crystal	space group	case	functional	remark	volume [Å³ per atom]	measured
Mg3Cu4Ga	I4/mmm	-	r2SCAN	-	14.5	-
In5Ga3Te4Se4	P3m1	-	rev-vdW-DF2	-	31.1	-
CoPtPd2	I-4m2	-	EAM (force field)	-	13.8	-
CMn2	C2/m	+−+− spin arrangement	r2SCAN	doubtful	10.7	-
Sc2FeCo3	R-3m	-	PBEsol	-	13.0	-
Hf3VS2Se6	P3m1	-	rev-vdW-DF2	-	22.9	-
Li6PO5Br	F-43m	-	SevenNet-0 (machine-learned potential)	-	11.4	-
C20H18	C2	-	rVV10	-	8.7	volume 9.16 Å³/atom (130 K, diffraction)
NbCo6Ti5	Cmmm	at 4 GPa	r2SCAN	-	13.2	-
Ti3Ga	I4/mmm	(001) biaxial strain, ε = +2%	r2SCAN	-	16.6	unstrained Ti3Ga (P63/mmc): volume 16.54 Å³/atom (diffraction)
Ta4IrCu3	Pmmm	-	r2SCAN	-	15.0	-
semseyite (Pb9Sb8S21)	-	-	PET-OMat-S (machine-learned potential)	-	27.5	volume 25.10 Å³/atom (diffraction)
La3YSc2O6	C2/m	ε_[001] = -1%, uniaxial	PET-OMAD-S (machine-learned potential)	-	19.9	-
MgZrPdZn	F-43m	-	M06-SX	-	17.4	-
CaPd3Ge	Imma	-	r2SCAN	-	18.5	-
Zr3Si2GeN8	Cm	at 10 GPa	r2SCAN	-	10.6	-
Ge10H16O5	P1	at 2 GPa	rVV10	-	12.8	-
TiNb3B4	Pmm2	-	PET-OMat-S (machine-learned potential)	-	11.3	-
Al4Se4BrClI2	P1	-	r2SCAN+D3(BJ)	-	30.1	-
In2AlGaP2As2	P2	-	r2SCAN	-	24.2	-
Mg4SSe2Te	C222	-	PBEsol	-	26.8	-
IrGe4	P3121	(0001) biaxial strain, ε = -1.5%	PET-OMat-S (machine-learned potential)	-	17.6	-
CoPd2	Immm	(001) biaxial strain, ε = +0.75%	MEAM (force field)	-	13.5	-
Sr2LuInTe4	Cmmm	P2/m configuration, 62% heteroatomic pairs	PBEsol	-	34.0	-